Simulation summary

formula, symmetry, system, theory, remark, result, observed
hexagonal intermetallic Ru5Ir, P-6m2, +1.6% uniaxial strain along [1-100], DFT-PBEsol, -, mean strain normal to the load axis -0.358 %, -
orthorhombic barium calcium tin oxide (BaCaSn2O6), Amm2, -, SevenNet-0 (machine-learned potential), -, bulk elastic modulus 130 GPa, -
trigonal gallium aluminum nitride (Ga3AlN4), P3m1, -0.5% biaxial strain in the (10-10) plane, DFT-PBEsol, -, atomic volume 11.1 Å³ per atom, -
tetragonal hafnium vanadium oxide (Hf3VO8), P-4m2, -, DFT-PBE, -, atomic volume 10.9 Å³ per atom, -
monoclinic lead titanium tin oxide (Pb3Ti2SnO9), Pm, -1% biaxial strain in the (001) plane, DFT-PBEsol, -, strain energy per atom 2.272 meV/atom; mean in-plane normal stress in the tension-positive convention -2.587 GPa, -
cubic strontium lanthanum nickel sulfide (SrLaNi2S6), Fm-3m, -, PET-OMat-S (machine-learned potential), without LO-TO splitting, ω_max(Γ) 379 1/cm, -
CoMgV4O8, F-43m, on the lattice of CoMgCr4O8, DFT-PBEsol, -, N(E) within ~0.4 eV of EF 0.636 states/eV per atom; spin polarization ratio near the Fermi energy -10.04 %; highest spin moment of any atom 2.215 μB, -
cubic intermetallic AuPdIn, F-43m, -, DFT-r2SCAN, -, N(E) within ~0.2 eV of EF 0.412 states/eV per atom; average Fermi velocity 10.14 10⁵ m/s, -
orthorhombic potassium lithium tantalum oxide (KLiTa2O6), Cmmm, -, SevenNet-l3i5 (machine-learned potential), without LO-TO splitting, ω_max(Γ) 876 1/cm, -
Na2TaNbO6, P4/mmm, -4.5% uniaxial strain along [100], HSE06@PBE, -, computed minimum direct energy gap 3.956 eV, -
hexagonal intermetallic CoNi, P63/mmc, on the lattice of CoCu, BLYP, -, N(E) within ~0.2 eV of EF 1.189 states/eV per atom; average Fermi velocity 3.023 10⁵ m/s; spin polarization ratio near the Fermi energy -73.90 %; highest spin moment of any atom 1.728 μB, "unstrained CoNi (alloy, Fm-3m): ordered moment = 1.8 μB (for Co, neutron diffuse scattering)"
monoclinic Ge3SiO8, C2/m, "+2% uniaxial strain along [001], other dimensions held", HSE06@PBE, -, computed Eg 4.06 eV, -
Hf2ZrTiSi4, Pm, -, DFT-PBE, doubtful: it includes the strain energy of another functional's geometry, enthalpy of formation -0.86 eV per atom, -
cubic iridium mercury oxide (Ir2Hg2O7), Fd-3m, -, MACE-MPA-0 (machine-learned potential), -, lowest optical phonon frequency at Γ (imaginary shown as negative) 70.12 1/cm, -
barium tin oxide (Ba5SnO6), -, freestanding sheet, HSE06@PBE, -, computed minimum direct energy gap 1.600 eV, -
LaFe3B4O12, R32, -, rSCAN, not the ground state; doubtful, hole eff. mass (directional harmonic avg.) 2.501 m_0, -